Calculations on In₂Pt₃S₂ [R-3m, #166] (same cell size and shape as Rh₃In₂S₂) with LDA yield a calculated band gap E_g of 0.00 eV.

With LDA, we obtain for Ni₂LaMgSi₂ [P-3m1, #164] a heat of formation of -0.67 eV atom⁻¹.

With PBEsol, we obtain for AuNiAg₄ [P4/mmm, #123] a C33 of 161.1 GPa, a C44 of 61.82 GPa, a Poisson's ratio (Hill) of 0.372, an aggregate compressional wave velocity V_P of 3.984 km/s, a transverse wave speed c_T in a polycrystalline solid of 1.799 km/s and an elastic Debye temperature θ_D of 241.7 K.

Calculations on NaHSe [Ama2, #40] with MGGAC yield a m_e* of 0.43 m0.

Calculations on SrO₂ [Cmcm, #63] with TM (remark: doubtful: it relaxed to a cell whose proportions differ from the given one's by over 8%) yield an average volume per atom of 17.1 A^3/atom. When SrO2 (I4/mmm) is measured, the volume is 13.76 Å³/atom (diffraction).

Calculations on Pt₂PdFe [P4/mmm, #123] with EAM (force field) yield a largest normal-mode wavenumber at the simulation cell's Brillouin-zone center of 225.1 cm⁻¹ and a mixing energy relative to FePt₃ and FePd₃ in the Pm-3m structure of 28.42 meV atom⁻¹.

Calculations on La₄N₂O₃ [C2/m, #12] with PET-OMat-S+D3(BJ) (machine-learned potential) yield a B_0 of 88 GPa.

With PBEsol, we obtain for CdAu₂SiSe₂Te₂ [C2, #5] (remark: without LO-TO splitting) a highest-frequency Γ mode without LO–TO splitting of 385 cm⁻¹.

Calculations on BaSrMgWO6 [F-43m] with DD-r2SCANH yield a calculated minimum direct band gap of 5.121 eV.

Calculations on CoMnB [Ima2, #46] with SevenNet-0 (machine-learned potential) yield an elastic Debye temperature θ_D of 529.4 K.

With HSE06, we obtain for GaIrRuCa₂Si [Pmm2, #25] an electronic DOS in a window of about ±0.2 eV centered on the Fermi energy of 0.177 states/eV per atom, a Voigt–Reuss–Hill shear modulus of 48.11 GPa, a Hill Young's modulus E_H of 115.7 GPa, a Poisson's ratio (Hill) of 0.202, an aggregate compressional wave velocity V_P of 4.538 km/s and a transverse wave speed c_T in a polycrystalline solid of 2.773 km/s.

Calculations on Mn [R-3m, #166] (biaxial ε_∥ = +1%, (0001) plane) with HSE06 yield a calculated band gap E_g of 0.00 eV. Experiment gives unstrained Mn (β, P4132) a band gap of 0 eV (metallic, no gap).

With WC, we obtain for ordered WSi₀.₅Ge₁.₅ [C2, #5] (remark: doubtful: it includes the strain energy of another functional's geometry) a heat of formation of 0.08 eV atom⁻¹.

With AM05, we obtain for PbCsBr₃ [Cmcm, #63] (biaxial ε_∥ = +3.6%, (010) plane) a calculated minimum direct band gap of 2.676 eV.

Calculations on InAlNb₄Hf₄ [Cmmm, #65] with PET-OMat-S (machine-learned potential) yield a Voigt–Reuss–Hill shear modulus of 45.83 GPa, a Hill Young's modulus E_H of 122.0 GPa, a Poisson's ratio (Hill) of 0.332, an aggregate compressional wave velocity V_P of 4.219 km/s, a transverse wave speed c_T in a polycrystalline solid of 2.118 km/s and an elastic Debye temperature θ_D of 260.8 K.

With r2SCAN, we obtain for NaLiZrF6 [P312] a lowest zone-center optical phonon frequency (negative if imaginary) of 97.80 cm⁻¹, an average high-frequency dielectric constant of 2.048, a long-wavelength index of refraction (isotropic average) of 1.431 and a birefringence (n_e − n_o) of -0.041.

Calculations on ordered Al₀.₇₅Ga₀.₂₅ [Pm-3m, #221] with PET-OMAD-S (machine-learned potential) yield a B_0 of 74 GPa.

Calculations on Al₂CO [I-42d, #122] with PET-OMAD-S (machine-learned potential) yield a B_0 of 158 GPa.

Calculations on Sn₂Al₃RhTi₃ [P-62m, #189] (same cell size and shape as Sc₃RhAl₃Sn₂) with HSE06 yield a net magnetic moment μ of 0.37 Bohr magnetons per atom.

With r2SCAN, we obtain for SrLiNaSe₂ [P3m1, #156] an average volume per atom of 25.8 A^3/atom.

With PBEsol, we obtain for Tl₂NaKI₄ [P2/m, #10] (uniaxial [100] strain of -1.5%) a lowest zone-center optical phonon frequency (negative if imaginary) of 20.13 cm⁻¹, an average high-frequency dielectric constant of 4.399 and a long-wavelength index of refraction (isotropic average) of 2.097.

Calculations on AuAgBa₂O₄ [C2/m, #12] with CAM-B3LYP yield a calculated band gap E_g of 5.75 eV.

Calculations on Sn2Pt2S4Te3Se [Cm] with r2SCAN+D3(BJ) yield an average volume per atom of 25.1 A^3/atom.

With PET-MAD-S 1.6+D3(BJ) (machine-learned potential), we obtain for RuTaP [F-43m, #216] an aggregate compressional wave velocity V_P of 5.638 km/s, a transverse wave speed c_T in a polycrystalline solid of 2.761 km/s and an elastic Debye temperature θ_D of 362.9 K.